* orthorhombic La5Pb2As in Pbam: r2SCAN+rVV10 crystallographic density D_x 7.35 g cm⁻³, ΔE vs. competing phases 6 meV/atom, atomisation energy per atom 4.76 eV per atom, DOS at E_F 0.76 per eV per atom
* cubic MnNi6Al in Fm-3m: r2SCAN magnetization M 0.78 μB per atom; vs experiment: MnNi6Al (alloy, Pm-3m): saturation moment per atom = 0.4662 μB (vibrating sample magnetometer down to 4.2 K)
* tetragonal Sr2Zn5Ga3 in P4mm: r2SCAN crystallographic density D_x 5.88 g cm⁻³, ΔE vs. competing phases 22 meV/atom, atomisation energy per atom 2.32 eV per atom, DOS at E_F 0.35 per eV per atom
* cubic Sc4C3 in I-43d, C_i defect: r2SCAN partial atomic volume of a single added C atom 10.5 Å³, total magnetic moment of the cell with one extra C atom relative to the pristine cell 1.98 Bohr magnetons